DFT results

Within r²SCAN, La₂AcNi₆B₆C₃(112) surface (I4/mmm, tetragonal) (spin-restricted) is found to have a specific surface energy of 1.36 J/m².

La2CuN2 (I4/mmm) was studied in r²SCAN, where its calculated band gap equals 0.00 eV.

Within r²SCAN, MnInCr4Se8 (F-43m) is found to have a V/N of 22.5 A^3/atom.

Within PBEsol, Ta7Al (Im-3m) is found to have an enthalpy of formation of -0.04 eV per atom.

Within r²SCAN, LaYPd₅Si₂(001) surface (P4/mmm, tetragonal) is found to have an E_vac − EF of 2.49 eV.

Within the study of a defect (r2SCAN+rVV10, against HSE06's band edges), N on O's site in (COS)(CO2)5 (P21) is found to have a defect formation energy (DFE) with EF at the center of the band gap, under defect-favoring growth conditions of 3.04 eV.

ordered FeTiTe₀.₅Se₀.₅ (P4̄m2, tetragonal) was studied in r2SCAN+rVV10, where its enthalpy of formation equals -0.44 eV per atom.

When MgH2 (P42/mnm) is measured, the bulk modulus is 43 GPa (give or take 2, at room temperature). MgH₂ (Fm3̄m, cubic) was studied in r²SCAN, where its bulk modulus B equals 62 GPa.

Co2Sc2O7 (Fd-3m) was studied in r²SCAN (remark: the magnetic order is undecided), where its maximum atomic magnetic moment μ_max equals 0.91 Bohr magnetons, its volume magnetization μ0M equals 0.00 T and its energy by which FM order is favored over the best competing order equals -2 meV per magnetic atom.

Ti3ZnC2O2 (P-3m1) was studied in r²SCAN, where its mass density equals 4.90 g/cm³, its decomposition energy (negative if stable) equals 133 meV per atom, its cohesive energy equals 6.18 eV per atom and its DOS at the Fermi level equals 0.18 per eV per atom.

Measurements on Ga2S3 (Cc) find a band gap of 3.4 eV. Ga₂S₃ (R3m, rhombohedral) was studied in HSE06, where its calculated band gap equals 2.53 eV.

Ba2SiS4 (P21/m) was studied in r2SCAN+rVV10, without spin-orbit coupling, averaged at 300 K, over all directions, where its average effective mass of holes equals 0.93 mₑ.

CsAuTe(112̄0) surface (R3̄, rhombohedral) was studied in r2SCAN+rVV10, where its specific surface energy equals 0.21 J/m².

Within r²SCAN, a neutral Cd vacancy defect in Li₂Mg₁₁Cd₄Ge₂Te₁₈ (C222, orthorhombic) (μ_Cd at the Cd-rich limit) is found to have a formation energy E_f of 1.52 eV.

HfSiAs(001) surface (P4/nmm, tetragonal) (slab: large) was studied in RPBE, where its DFT (RPBE) adsorption energy for O* equals 0.26 eV, its RPBE-calculated adsorption energy E_ads for OH equals 0.33 eV and its RPBE ΔΔE_ads (O − OH) equals -0.07 eV.

Within r²SCAN, LaLuB₂O₆(010) surface (P2₁/c, monoclinic) is found to have a specific surface energy of 0.73 J/m².

CuCo₁₁O₁₁F (C2/m, monoclinic) was studied in r2SCAN+U, where its mass density equals 6.38 g/cm³ and its decomposition energy (negative if stable) equals 77 meV per atom.

Ca₂Si₃O₈ (P2₁/c, monoclinic) was studied in HSEsol, where its enthalpy of formation equals -3.10 eV per atom.

Within band alignment in G0W0 (on r2SCAN's bands), the (001) surface of KNaAl2Te2S2 (C2/c) is found to have an E_vac − E_VBM at the G0W0 level of 6.64 eV, a depth of the G0W0 quasiparticle conduction band edge below the vacuum level of 2.39 eV, a G₀W₀ band-edge margin for HER at pH 7 of 1.64 eV, an E(O2/H2O) − E_VBM (G0W0, pH 7) of 1.38 eV and a lower of the G0W0 driving forces for HER and OER on the most stable facet at pH 7 of 1.38 eV.

Within PBEsol ΔSCF, scaled to measurement, GdLu₂Al₅O₁₂ (I4₁22, tetragonal) is found to have a predicted lowest Ce³⁺ 4f → 5d excitation energy of 2.60 eV.

Within r²SCAN, Ir₂B (Pnnm, orthorhombic) is found to have a net spin moment of 0.00 μB per atom.

Within r²SCAN, CaHfN₂ (R3̄m, rhombohedral) is found to have a modulus of rigidity (G) of 141 GPa and an elastic modulus (E) of 337 GPa.

Mg35Mn4GeO40 (Cm) was studied in r2SCAN+U, where its calculated band gap equals 3.37 eV.

Within r²SCAN, Na₂Si₂O₅ (I4̄, tetragonal) is found to have a surface energy weighted by Wulff facet area fractions of 0.61 J/m², a dominant facet family's share of the equilibrium crystal shape (ECS) area of 75 %, a flatness of the Wulff construction of 1, an elongation of the Wulff polyhedron of 2.15, a particle sphericity from the Wulff construction of 0.81 and a nanoparticle formation energy (size 5 nm) of -2.578 eV per atom.